zinc-blende cadmium selenide (No. 216)
functional: PBE+D3(BJ)
cell volume per atom: 28.9 Å³/atom
experiment: CdSe (P63mc): volume = 28.05 Å³/atom (diffraction)

GeO2 (C2221)
functional: PBEsol
cell volume per atom: 16.3 Å³/atom
experiment: GeO2 (P42/mnm): volume = 9.21 Å³/atom (diffraction)

Li5NCl2 (R-3m), -0.75% uniaxial strain along [1-100]
functional: PET-MAD-S 1.6 (machine-learned potential)
cell volume per atom: 13.5 Å³/atom

SbB7N8 (No. 44)
functional: GFN1-xTB (tight binding)
cell volume per atom: 10.5 Å³/atom

LiLaPbP2 (Pmmm), -0.75% biaxial strain in the (001) plane
functional: vdW-DF-cx
cell volume per atom: 21.6 Å³/atom

Mn2OS (No. 187), pressure: 10 GPa
functional: PBEsol
cell volume per atom: 10.0 Å³/atom

LiMoSe2 (No. 166)
functional: PBEsol
remark: doubtful: it relaxed to a cell whose proportions differ from the given one's by over 8%
cell volume per atom: 17.1 Å³/atom

Ta3VO10 (Pm), -0.8% biaxial strain in the (001) plane
functional: r2SCAN
cell volume per atom: 13.3 Å³/atom

B2 CoFe
functional: LDA
cell volume per atom: 10.6 Å³/atom
experiment: volume = 11.66 Å³/atom (diffraction)

delta-titanium nitride, -1.5% [001] uniaxial strain
functional: PET-OMat-S (machine-learned potential)
cell volume per atom: 9.5 Å³/atom
experiment: unstrained TiN (Fm-3m): volume = 9.49 Å³/atom (diffraction)

ordered Si0.5Ge2.5N4 (No. 6), +1.5% [001] uniaxial strain
functional: r2SCAN
cell volume per atom: 12.1 Å³/atom

CaSrTi2O6 (No. 25)
functional: PBE
cell volume per atom: 12.3 Å³/atom

Ge2HfN4 (Pm)
functional: PBEsol
cell volume per atom: 13.7 Å³/atom

InAl2PAs2 (Imm2), +1.2% biaxial strain in the (010) plane
functional: PBE
cell volume per atom: 24.8 Å³/atom

ordered Si0.5Ge0.5 (No. 1)
functional: AM05
cell volume per atom: 19.4 Å³/atom

ordered Hf0.75Ti0.25S2 (No. 121), pressure: 6 GPa
functional: PBEsol
cell volume per atom: 18.6 Å³/atom